r²SCAN+D3(BJ) predicts that In₂SbAsSeTe₅ (space group Pm, no. 6) (remark: doubtful) has a N(E) within ~0.2 eV of E_F of 0.198 states/eV per atom.

PBE predicts that zirconium silicate (ZrSiO₄) (space group Cmmm, no. 65) (remark: without LO-TO splitting) has a maximum zone-center phonon frequency (no LO-TO splitting) of 813 cm-1. As measured, ZrSiO4 (zircon, tetragonal, I41/amd) has a highest zone-centre phonon of 1008 cm⁻¹ (Raman spectroscopy).

PBE0@PBE gives ZrSi₇C₈ (space group P3m1, no. 156) a computed smallest valence-to-conduction band gap at the same k-point of 2.501 eV.

PBEsol predicts that intermetallic In₃AlBi₄ (space group P3m1, no. 156) has a crystal density of 6.891 g cm⁻³, a mean nearest-neighbour distance of 2.848 Å, an a-axis lattice constant of 4.684 Å, a length of lattice vector c of 15.31 Å and an average distance from the Bi site to its 4 nearest neighbors of 2.870 Å.

PET-OMat-S (machine-learned potential) predicts that W₆AlSiC₄ (space group P6̄m2, no. 187) has a bulk modulus B of 251 GPa.

PBE predicts that tetragonal PbTiO3 (space group P4mm) (+3% uniaxial strain along [100]) has an E_strain of 4.462 meV atom⁻¹ and a uniaxial stress (+ tensile, − compressive) of 3.421 GPa.

PBE gives strontium hafnium tin oxide (Sr₂HfSnO₆) (space group P4/mbm, no. 127) (remark: doubtful: it includes the strain energy of another functional's geometry) a configurational energy (I4/m ordering taken as zero) of 6.786 meV atom⁻¹.

PBEsol predicts that Ga₄NSb₃ (space group P4̄m2, no. 115) (on the lattice of In4NSb3) has a mean nearest-neighbour distance of 2.604 Å and a Ga-site bond distance averaged over the first neighbor shell of 2.627 Å.

SevenNet-l3i5 (machine-learned potential) predicts that barium niobium antimonide (BaNbSb₂) (space group I4/mmm, no. 139) has a C44 of 10.89 GPa, a Poisson's ratio ν_H in the Hill approximation of 0.379, a speed of sound (longitudinal, polycrystalline) of 3.248 km/s, a transverse elastic wave velocity in the polycrystal of 1.432 km/s and a θ_D from the mean sound velocity of 153.4 K.

PBE predicts that intermetallic Zr₇Nb₂ (space group P6̄m2, no. 187) has a formation energy per atom of 0.08 eV atom⁻¹.

HSEsol gives Al₅P₃As₂ (space group I4̄m2, no. 119) (-2.25% biaxial strain in the (110) plane) a computed smallest valence-to-conduction band gap at the same k-point of 2.015 eV.

PBE+U gives cesium cobalt zinc oxide (Cs₂CoZn₂O₄) (space group C2/c, no. 15) a largest atomic spin magnetic moment of 2.640 Bohr magnetons.